Simulation summary

Task: estimate the GGA-PBEsol result for In2AlGaS4 (space group I-42m).
Answer: C33 116.3 GPa, C44 24.75 GPa, Hill-averaged Poisson ratio 0.230, aggregate compressional wave velocity V_P 4.192 km/s, aggregate shear-wave velocity V_S 2.481 km/s and Debye temperature from elastic wave velocities 291.3 K

Q: What does GGA-PBEsol give for LaScPt2Zn (space group I-4m2)?
A: The C33 is 178.3 GPa, the C44 is 11.76 GPa, the Hill-averaged Poisson ratio is 0.416, the aggregate compressional wave velocity V_P is 3.643 km/s, the aggregate shear-wave velocity V_S is 1.381 km/s and the Debye temperature from elastic wave velocities is 171.2 K.

Q: What does GGA-PBEsol give for RuRh4Al5 (space group P4/m)?
A: The C33 is 374.7 GPa, the C44 is 123.3 GPa, the Hill-averaged Poisson ratio is 0.259, the aggregate compressional wave velocity V_P is 6.803 km/s, the aggregate shear-wave velocity V_S is 3.880 km/s and the Debye temperature from elastic wave velocities is 544.6 K.

Q: What does HSE06 give for Sc2AsO2 (space group I4/mmm)?
A: The C33 is 171.8 GPa, the C44 is 6.67 GPa and the Hill-averaged Poisson ratio is 0.378.

Q: What does GGA-PBEsol give for SrLa (space group P4/nmm)?
A: The C33 is 32.15 GPa, the C44 is 14.33 GPa, the direction-averaged Drude plasma frequency is 2.796 eV, the free-carrier plasma energy in the ab plane is 3.267 eV, the ω_p ∥ c is 1.450 eV and the (ρλ)_avg over directions is 19.74 10⁻¹⁶ Ω m².

Task: estimate the GGA-PBEsol result for V4SnO2Se (space group P-6m2).
Answer: C33 297.4 GPa, C44 63.41 GPa, Hill-averaged Poisson ratio 0.368, aggregate compressional wave velocity V_P 5.670 km/s, aggregate shear-wave velocity V_S 2.591 km/s and Debye temperature from elastic wave velocities 372.3 K

Q: What does GGA-PBEsol give for YTiPO (space group P4/nmm)?
A: The C33 is 143.2 GPa, the C44 is 37.77 GPa, the Hill-averaged Poisson ratio is 0.294, the aggregate compressional wave velocity V_P is 5.859 km/s, the aggregate shear-wave velocity V_S is 3.162 km/s and the Debye temperature from elastic wave velocities is 415.5 K.

Q: What does GGA-PBEsol give for TiNb2C2 (space group R-3m)?
A: The C33 is 459.8 GPa, the C44 is 112.4 GPa, the direction-averaged Drude plasma frequency is 2.935 eV, the free-carrier plasma energy in the ab plane is 2.991 eV, the ω_p ∥ c is 2.820 eV and the (ρλ)_avg over directions is 25.22 10⁻¹⁶ Ω m².

Task: estimate the GGA-PBEsol result for Pt5Zn3 (space group R-3m).
Answer: C33 366.1 GPa, C44 73.51 GPa, Hill-averaged Poisson ratio 0.331, aggregate compressional wave velocity V_P 4.484 km/s, aggregate shear-wave velocity V_S 2.256 km/s and Debye temperature from elastic wave velocities 309.6 K

Task: estimate the rVV10 result for Ge3Sb2SeTe5 (space group R3m).
Answer: C33 39.05 GPa, C44 24.23 GPa and Hill-averaged Poisson ratio 0.268

Q: What does HSE12s give for WAlB4 (space group P6/mmm)?
A: The C33 is 468.4 GPa, the C44 is 56.40 GPa, the Hill-averaged Poisson ratio is 0.289, the aggregate compressional wave velocity V_P is 7.212 km/s, the aggregate shear-wave velocity V_S is 3.931 km/s and the Debye temperature from elastic wave velocities is 638.9 K.

Q: What does HISS give for YScSbAsO8 (space group I-4m2)?
A: The C33 is 307.9 GPa, the C44 is 69.40 GPa, the frequency of the highest optical mode at Γ in the computed cell is 959.2 cm-1, the formation energy referenced to the I-4m2 phases of YScAs2O8 and YScSb2O8 is -12.63 meV per atom, the Hill-averaged Poisson ratio is 0.320 and the aggregate compressional wave velocity V_P is 7.037 km/s.

Q: What does GGA-PBEsol give for SrCa2Ga (space group P4/mmm)?
A: The C33 is 35.50 GPa, the C44 is 14.24 GPa, the direction-averaged Drude plasma frequency is 3.670 eV, the free-carrier plasma energy in the ab plane is 3.567 eV, the ω_p ∥ c is 3.866 eV and the (ρλ)_avg over directions is 16.91 10⁻¹⁶ Ω m².

Q: What does GGA-PBEsol give for Cd2SnGeN4 (space group I-4)?
A: The C33 is 172.2 GPa, the C44 is 85.49 GPa, the Hill-averaged Poisson ratio is 0.322, the aggregate compressional wave velocity V_P is 5.648 km/s, the aggregate shear-wave velocity V_S is 2.897 km/s and the Debye temperature from elastic wave velocities is 399.2 K.

Task: estimate the GGA-PBEsol result for TiNbCN (space group I-4m2).
Answer: C33 674.0 GPa, C44 171.5 GPa, Hill-averaged Poisson ratio 0.225, aggregate compressional wave velocity V_P 9.278 km/s, aggregate shear-wave velocity V_S 5.525 km/s and Debye temperature from elastic wave velocities 839.9 K
In the lab, TiNbCN (alloy, Fm-3m) shows a Poisson's ratio of 0.22 (sound velocity).

Task: estimate the GGA-PBEsol result for YCu3Al2 (space group P6/mmm).
Answer: C33 228.3 GPa, C44 72.45 GPa, direction-averaged Drude plasma frequency 5.055 eV, free-carrier plasma energy in the ab plane 4.809 eV, ω_p ∥ c 5.515 eV and (ρλ)_avg over directions 11.71 10⁻¹⁶ Ω m²

Q: What does GGA-PBEsol give for BaLuPd2Ga2 (space group P-3m1)?
A: The C33 is 74.44 GPa, the C44 is 11.45 GPa, the direction-averaged Drude plasma frequency is 4.266 eV, the free-carrier plasma energy in the ab plane is 4.816 eV, the (ρλ)_avg over directions is 14.30 10⁻¹⁶ Ω m² and the ρλ figure of merit for basal-plane transport is 11.87 10⁻¹⁶ Ω m².

Task: estimate the GGA-PBEsol result for Zn2Ga3InO8 (space group R-3m).
Answer: C33 319.5 GPa, C44 66.48 GPa, Hill-averaged Poisson ratio 0.310, aggregate compressional wave velocity V_P 6.574 km/s, aggregate shear-wave velocity V_S 3.448 km/s and Debye temperature from elastic wave velocities 517.2 K

Q: What does HSEsol give for NiPbO3 (space group R-3)?
A: The C33 is 8.07 GPa, the C44 is 7.44 GPa, the Hill-averaged Poisson ratio is 0.211, the aggregate compressional wave velocity V_P is 2.908 km/s, the aggregate shear-wave velocity V_S is 1.761 km/s and the Debye temperature from elastic wave velocities is 235.3 K.

Task: estimate the GGA-PBEsol result for Ta3Ti3N4 (space group P4mm).
Answer: C33 369.0 GPa, C44 96.01 GPa, Hill-averaged Poisson ratio 0.295, aggregate compressional wave velocity V_P 6.416 km/s, aggregate shear-wave velocity V_S 3.461 km/s and Debye temperature from elastic wave velocities 508.4 K

Q: What does GGA-PBEsol give for CaCu2Zn2B (space group P4/mmm)?
A: The C33 is 166.4 GPa, the C44 is 51.86 GPa, the direction-averaged Drude plasma frequency is 4.669 eV, the free-carrier plasma energy in the ab plane is 5.249 eV, the ω_p ∥ c is 3.206 eV and the (ρλ)_avg over directions is 15.98 10⁻¹⁶ Ω m².

Q: What does GGA-PBEsol give for RuNi2Al3 (space group P4/mmm)?
A: The C33 is 322.6 GPa, the C44 is 116.3 GPa, the Hill-averaged Poisson ratio is 0.266, the aggregate compressional wave velocity V_P is 6.892 km/s, the aggregate shear-wave velocity V_S is 3.890 km/s and the Debye temperature from elastic wave velocities is 558.2 K.

Task: estimate the HSE03 result for Rb3YCl6 (space group R-3).
Answer: C33 17.37 GPa, C44 5.42 GPa, Hill-averaged Poisson ratio 0.325, aggregate compressional wave velocity V_P 2.865 km/s, aggregate shear-wave velocity V_S 1.460 km/s and Debye temperature from elastic wave velocities 147.0 K

Q: What does GGA-PBEsol give for Ta2Cu2Si2AsP (space group P4mm)?
A: The C33 is 212.8 GPa, the C44 is 35.40 GPa, the Hill-averaged Poisson ratio is 0.338, the aggregate compressional wave velocity V_P is 5.136 km/s, the aggregate shear-wave velocity V_S is 2.538 km/s and the Debye temperature from elastic wave velocities is 350.1 K.